CdCN2 (R-3m) was studied in PBEsol0, where its computed minimum direct band gap equals 4.408 eV. Cu2InAlS4 (I-42m) was studied in PBEsol, where its computed minimum direct band gap equals 0.530 eV. Within N12-SX, SrGa4O7 (C2/c) (uniaxial [001] strain of +0.8%) is found to have a computed minimum direct band gap of 4.628 eV. Within HSE06, MgInAlSe4 (I-4) is found to have a computed minimum direct band gap of 2.876 eV. Ba4SeTe3 (Pmmm) (at 1.5 GPa) was studied in HSE06, where its computed minimum direct band gap equals 2.286 eV. Within PBE0, ZnGa2GeN4 (Pmm2) is found to have a computed minimum direct band gap of 2.523 eV. Experimentally, ZnGa2GeN4 (alloy, P63mc) has a band gap of 3.02 eV. 2H-WS2 (uniaxial [1-100] strain of +2%) was studied in HSE06+D3(BJ), where its computed minimum direct band gap equals 2.126 eV. As measured, unstrained WS2 (P63/mmc) has a smallest direct gap of 1.98 eV (300 K, A exciton transition energy, exciton binding not added). BiSb3Se4Te2 (Pm) was studied in rVV10, where its computed minimum direct band gap equals 0.222 eV. Within DD-r2SCANH, ScPbO2Cl (I4mm) is found to have a computed minimum direct band gap of 5.117 eV. Within DD-r2SCANH, CsKBrI (R3m) ([0001] axis strained by +2%, remaining dimensions unchanged) is found to have a computed minimum direct band gap of 6.491 eV. Cd2Zn3Se5 (R3m) was studied in HSE06, where its computed minimum direct band gap equals 1.749 eV. CaIn2TiO6 (R3) was studied in HSE12, where its computed minimum direct band gap equals 4.838 eV. Within r2SCAN+D4, SiC2N4 (Pn-3m) (at 1 GPa) is found to have a computed minimum direct band gap of 4.859 eV. In3GaAl2P6 (P-4m2) was studied in HSE06, where its computed minimum direct band gap equals 2.260 eV. Cs2Mg2Si2O7 (P-31m) was studied in LDA, where its computed minimum direct band gap equals 4.395 eV. Within vdW-DF-C09, Ag2ZnSnS4 (I-42m) (remark: doubtful: the gap is so narrow that the bands may be crossed or inverted) is found to have a computed minimum direct band gap of 0.138 eV.